Computed values

LaYOSe2 [P21/m] was studied in r²SCAN+rVV10, where its density equals 5.44 g/cc, its E_compound − E_competing phases equals 26 meV per atom and its crystal binding energy relative to isolated atoms equals 6.25 eV per atom. TbRh2Si2 [I4/mmm] was studied in DFT (PBE), where its mean atomic volume equals 16.5 Å³ per atom. Measurements on it find a volume of 16.22 Å³/atom (diffraction). Within DFT (r2SCAN), CoPd2AuSn4 [P2/m] is found to have a density of 9.91 g/cc, an E_compound − E_competing phases of 36 meV per atom, a crystal binding energy relative to isolated atoms of 3.93 eV per atom and a density of states at the Fermi level of 0.39 per eV per atom. AgSeS2 [P2/c] was studied in DFT (PBE), where its total magnetic moment per atom equals 0.00 μB per atom.